First-principles data

crystal	symmetry	case	theory	remark	result	observed
WRe3O12	Pmm2	-	rVV10	-	density 7.707 g/cm³; mean distance to the nearest neighbour 1.821 Å; lattice constant a 3.777 Å; lattice constant b 3.797 Å; lattice constant c 14.04 Å; mean distance from the Re site to its 5 nearest neighbours 1.889 Å	-
NaNbS3	R3c	-	DFT-PBEsol	-	volume 21.0 Å³ per atom	-
orthorhombic perovskite BaTiO3	-	-1% biaxial strain in the (100) plane	PET-OMAD-S (machine-learned potential)	-	volume 12.6 Å³ per atom	unstrained BaTiO3 (Amm2): volume = 12.85 Å³/atom (diffraction)
CsTaS3	P6_3mc	+2% biaxial strain in the (0001) plane, other dimensions held	DFT (r2SCAN)	-	energy relative to the unstrained cell 2.346 meV/atom; mean in-plane stress, positive in tension 0.710 GPa	-
ZrGeSi2O8	P3	-	DFT-PBE	-	mean electron effective mass 0.72 electron masses	-
PdAuSn8	C222	-3% uniaxial strain along [010]	MACE-MPA-0 (machine-learned potential)	-	volume 25.2 Å³ per atom	-
ScTaO4	Pnc2	-	DFT (r2SCAN)	without LO-TO splitting	highest zone-center phonon frequency 856 cm⁻¹	-
MgZn4S4Se	R3m	+1.5% biaxial strain in the (10-10) plane	PBEsol+D3	-	hole mass (harmonic mean over directions) 0.419 m_e; energy relative to the unstrained cell 3.456 meV/atom; mean in-plane stress, positive in tension 1.778 GPa	-
Mg2ZnCdO4	P-4m2	-1% uniaxial strain along [110]	RPBE	-	volume 13.7 Å³ per atom	-
SrAl2B2O7	R32	-	rSCAN	-	mean electron effective mass 0.53 electron masses	-
ordered Sn0.5Si0.5O2	Imm2	-	DFT-PBE	doubtful	hole mass (harmonic mean over directions) 2.732 m_e	-
LiOsO3	R-3c	-1.5% biaxial strain in the (0001) plane	DFT (r2SCAN)	-	volume 9.6 Å³ per atom	-
ordered In0.5Al0.5P	P3m1	+1% uniaxial strain along [1-100]	SevenNet-l3i5 (machine-learned potential)	-	energy relative to the unstrained cell 0.691 meV/atom; uniaxial stress, positive in tension 0.951 GPa	-
ordered PdGe0.5Si0.5	Pmc2_1	+2.25% shear strain between [001] and [010]	DFT-PBE	-	density of states within about 0.2 eV of the Fermi level 0.256 states/eV per atom; energy relative to the unstrained cell 2.099 meV/atom; shear stress 1.860 GPa	-
CoNiCu	C2	-	AM05	-	formation energy 0.10 eV per atom	-
ordered TiGa0.5Al0.5	Cmmm	-	DFT-PBE	-	bulk modulus 115 GPa	-